DFT (PBEsol) predicts that Zn5SeS3Te (space group Cm) (remark: doubtful) has a static dielectric constant of 10.1. r2SCAN meta-GGA gives InPt5 (space group P-62m) (+1.6% biaxial strain in the (0001) plane) a lattice constant a of 4.955 Å, a lattice constant c of 4.562 Å, a density of 18.66 g/cm³, a mean distance to the nearest neighbour of 2.807 Å, a shortest distance from Pt to its first shell of neighbours of 2.798 Å and a longest distance from Pt to its first shell of neighbours of 2.976 Å. r2SCAN meta-GGA gives SnTaV (space group Imma) (on the lattice of TaVAl) a resistivity at 300 K of 50.1 μΩ cm. HSE06 hybrid DFT predicts that Ag2MnSe4Zr (space group Fmm2) has a shear modulus (Hill average) of 9.95 GPa, a Young's modulus (Hill average) of 27.90 GPa, a highest zone-centre vibration of the computed cell of 265.1 cm⁻¹, a largest spin moment on one atom of 4.555 μB, a Poisson's ratio (Hill average) of 0.401 and a longitudinal speed of sound in a polycrystal of 3.438 km/s. r2SCAN meta-GGA gives AlAsGa2P4 (space group Amm2) a volume of 20.9 Å³/atom. BLYP+D3 predicts that rock salt CaO (-2% biaxial strain in the (110) plane) has a volume of 13.4 Å³/atom. Experimentally, unstrained CaO (Fm-3m) has a volume of 13.91 Å³/atom (diffraction). r2SCAN meta-GGA gives NbWRu6Si4 (space group I4/mmm) a volume of 13.3 Å³/atom. DFT (PBEsol) gives NSn2Zn (space group C2/m) a density of states within about 0.2 eV of the Fermi level of 0.313 states/eV per atom and a mean Fermi velocity of 9.056 10⁵ m/s. PET-OMat-S (machine-learned potential) gives AlSb (space group F-43m) (+0.8% biaxial strain in the (110) plane) an energy relative to the unstrained cell of 1.306 meV/atom and a mean in-plane stress, positive in tension of 0.837 GPa. r2SCAN+D3(BJ)-ATM gives Mo2PtS8W (space group P-6m2) a density of states within about 0.4 eV of the Fermi level of 0.213 states/eV per atom. DD-r2SCANH+SOC predicts that Ca2Cl5Rb (space group Immm) (+2.4% shear strain between [010] and [100]) has a calculated band gap of 8.07 eV. MACE-MPA-0 (machine-learned potential) predicts that HgSTe4Zn4 (space group R3m) has a bulk modulus of 44 GPa. DFT (PBEsol) gives TaWMoAs3 (space group R3) (on the lattice of TaWMoP3) a resistivity from phonons at 300 K (in the basal plane) of 17.70 μΩ cm, a resistivity from phonons at 300 K (along c) of 8.623 μΩ cm, an electron-phonon coupling constant λ of 0.266 and an electrons' mean free path at 300 K of 8.931 nm. SCAN0 gives CaZnOS (space group P63mc) (-0.75% uniaxial strain along [11-20]) a calculated band gap of 5.05 eV. Experimentally, CaZnOS (P63mc) has an optical gap of 4.5 eV (the peak of the host exciton's band, not its onset, at 10 K, by luminescence excitation spectroscopy, on a powder). LDA+U gives O6PbSc2Ti (space group R3) an electron effective mass of 3.33 m_e. PET-MAD-S 1.6 (machine-learned potential) gives CaWO4 (space group I41/a) (+1.5% biaxial strain in the (001) plane) a volume of 13.3 Å³/atom. In the lab, unstrained CaWO4 (I41/a) shows a volume of 13.03 Å³/atom (diffraction). mBEEF predicts that HfS6SnZr (space group Cm) has a hole mass (harmonic mean over directions) of 0.959 m_e. DFT (PBEsol) predicts that Al3Ru2 (space group I4/mmm) has a lowest optical phonon at the zone centre (negative if imaginary) of 145.3 cm⁻¹, a resistivity from phonons at 300 K (in the basal plane) of 6.744 μΩ cm, a resistivity from phonons at 300 K (along c) of 22.31 μΩ cm, an electron-phonon coupling constant λ of 0.167 and an electrons' mean free path at 300 K of 21.28 nm. r2SCAN+rVV10 predicts that Ge3S2Se3Te (space group P3m1) has a volume of 22.5 Å³/atom. r2SCAN meta-GGA predicts that LiNaSe2Zn (space group P3m1) has an electron effective mass of 0.17 m_e. PET-MAD-S 1.6 (machine-learned potential) predicts that Ca2HfP3SbZr (space group Pm) (at 2 GPa) has a volume of 22.2 Å³/atom. HSE06 hybrid DFT predicts that MoRhCu4 (space group F-43m) has a formation energy of 0.20 eV/atom. DFT (PBEsol) gives antiperovskite CLa3Sn a volume of 27.3 Å³/atom. optB88-vdW predicts that Cd2S3Se2Zn3 (space group Imm2) has an electron effective mass of 0.10 m_e. HSE06 hybrid DFT gives Al3CuNbTa (space group R3m) (-2% uniaxial strain along [1-100]) a volume of 14.7 Å³/atom. r2SCAN meta-GGA gives CoGaHfMg (space group F-43m) (on the lattice of MgHfRhGa) a density of states within about 0.2 eV of the Fermi level of 0.440 states/eV per atom, a mean Fermi velocity of 4.658 10⁵ m/s, a spin polarisation near the Fermi level of -15.89 % and a largest spin moment on one atom of 1.656 μB. evGW@r2SCAN predicts that BaMoO4 (space group Cmcm) (on the lattice of SrMoO4) has a calculated band gap of 6.95 eV. Experiment gives unstrained BaMoO4 (scheelite, I41/a) an optical gap of 4.47 eV (powder, ball-milled 30 min at 850 rpm, crystallite size 27 nm, UV-Vis absorption). DFT (PBEsol) gives CdPb6S7 (space group I4/mmm) a hole mass (harmonic mean over directions) of 0.189 m_e, a shear modulus (Hill average) of 27.71 GPa, a Young's modulus (Hill average) of 71.44 GPa, an elastic constant C11 of 96.65 GPa and an elastic constant C12 of 57.13 GPa. SOGGA predicts that rock salt CCr (+1.6% biaxial strain in the (110) plane) (remark: without LO-TO splitting) has a highest zone-center phonon of 509 cm-1. HSE06 hybrid DFT predicts that CaSe4W (space group I41/a) has a calculated band gap of 1.05 eV. HISS gives Si3Sn2 (space group Imm2) (at 4.5 GPa) (remark: doubtful) a calculated band gap of 0.26 eV. PET-OMAD-S (machine-learned potential) gives Au5In (space group P4/mmm) a shear modulus (Hill average) of 14.46 GPa, a Young's modulus (Hill average) of 41.84 GPa, an elastic constant C11 of 129.3 GPa, an elastic constant C12 of 124.8 GPa, an elastic constant C13 of 126.4 GPa and an elastic constant C33 of 215.2 GPa.